- As2 Mg1 Si1 (R3̄m), +2% biaxial strain in the (0001) plane: MACE-MPA-0 (machine-learned potential) V/N 19.2 Å^3/atom
- cubic MgTi₂O₄, -1% biaxial strain in the (001) plane: HSEsol magnetization M 0.29 μ_B/atom
- TaTe2, sheet: PBEsol D(E) averaged from about 0.2 eV below to about 0.2 eV above EF 0.675 states/eV per atom, in-plane ⟨Y2D⟩ 63.69 N/m
- Mg3 Mn1 (Pm3̄m): PBEsol magnetization M 0.88 μ_B/atom
- Cl1 Cu1 I1 Na1 (R3m), at 2 GPa: PET-OMat-S (machine-learned potential) V/N 25.2 Å^3/atom
- ordered Hf₀.₂₅Zr₀.₇₅N (P4/mmm): PBE V/N 12.0 Å^3/atom
- CuAu-ordered CuInSe₂, +3% uniaxial strain along [001]: HSE06 calculated energy gap 0.57 eV; vs experiment: unstrained CuInSe2 (chalcopyrite, I-42d): band gap 0.98 eV
- As2 Ca1 Cd2 (P3̄m1), +3% biaxial strain in the (0001) plane, other dimensions held: PBE wavenumber of the lowest-lying optical phonon at the Brillouin zone centre (negative if imaginary) 56.46 cm-1
- Mo1 Re1 S8 W2 (P3m1): PBE+D3(BJ) V/N 17.2 Å^3/atom
- Fe1 Ni2 Pt1 (R3̄m), +1% uniaxial strain along [0001]: PBEsol V/N 12.1 Å^3/atom
- ordered Cd₀.₅Hg₀.₅Se (P4̄m2), -4.5% biaxial strain in the (001) plane: PBE wavenumber of the lowest-lying optical phonon at the Brillouin zone centre (negative if imaginary) 21.80 cm-1
- Al3 As3 In1 P1 (Pm): PBEsol shortest Al–X distance (X in the first shell) 2.398 Å, distance from aluminum to the furthest atom in its first coordination sphere 2.489 Å
- ordered Mg₀.₅Zn₀.₅Br₂ (Cmmm): r²SCAN electron effective mass m* 0.30 m_0
- O5 Ta1 V1 (I4mm): PBEsol V/N 17.0 Å^3/atom; vs experiment: O5 Ta1 V1 (Pnma): volume 16.19 Å³/atom (diffraction)
- ordered In₀.₈Al₀.₂Sb (Imm2), +3.38% shear strain between [100] and [001]: PBEsol mean NN distance 2.752 Å, shortest Al–X distance (X in the first shell) 2.674 Å, distance from aluminum to the furthest atom in its first coordination sphere 2.730 Å
- SrAl4 (I4/mmm), +1.5% uniaxial strain along [001]: revPBE+D3(BJ) V/N 21.2 Å^3/atom
- Mo3 S8 Sn1 (Pmm2): PBE+D3(BJ) unit cell dimension a 3.225 Å, unit-cell parameter b 11.90 Å, c 5.794 Å, ρ_calc 4.952 g/cc, mean NN distance 2.425 Å, shortest Mo–X distance (X in the first shell) 2.402 Å
- RuIrGe (P63/mmc): PW91 D(E) averaged from about 0.2 eV below to about 0.2 eV above EF 0.705 states/eV per atom
- tetragonal ZrO₂: r²SCAN (remark: doubtful: it includes the strain energy of another functional's geometry) energy relative to the Pca21 phase 11.32 meV per atom
- B4 Mn1 Tb1 (Pbam): PBE V/N 9.7 Å^3/atom
- Sc5AlN6 (P31m): PBE (remark: doubtful) static dielectric constant κ 25.4
- Cd3Sc2O6 (R3m): SevenNet-0 (machine-learned potential) bulk modulus 120 GPa
- Al1 O4 Ta1 (P4̄m2): HSE06 calculated energy gap 4.46 eV
- Fe2 Li1 Tl1 (P6₃/mmc): SevenNet-l3i5 (machine-learned potential) elastic stiffness c11 -128.5 GPa, elastic stiffness c12 294.7 GPa, elastic stiffness c13 69.01 GPa, elastic stiffness c33 226.1 GPa, elastic stiffness c44 14.32 GPa
- O4 Si1 Ti1 (P4̄2₁m): r2SCAN+D3(BJ)-ATM elastic stiffness c13 184.4 GPa, elastic stiffness c33 608.1 GPa, elastic stiffness c44 170.0 GPa
- F4 K1 Y1 (R3̄m): PBE E_f -3.71 eV atom⁻¹
- Fe1 Mn1 Pd1 (P3m1): PBE (remark: not the ground state) calculated energy gap 0.00 eV
- trirutile-type NiTa₂O₆, spins ferromagnetic: PBEsol+U V/N 11.2 Å^3/atom; vs experiment: NiTa2O6 (P42/mnm): volume 11.33 Å³/atom (diffraction)
- In1 S1, 2D sheet: PBEsol electron effective mass m* 0.39 m_0
- C2 Si1 W1 (P6₃mc): PBEsol V/N 11.6 Å^3/atom
- O4 Pb1 Sn3, 2D sheet: optB86b-vdW (remark: doubtful) CBM depth below vacuum 2.91 eV
- O2 Ti1 (P3₁21): PBE V/N 20.1 Å^3/atom; vs experiment: O2 Ti1 (P42/mnm): volume 10.41 Å³/atom (diffraction)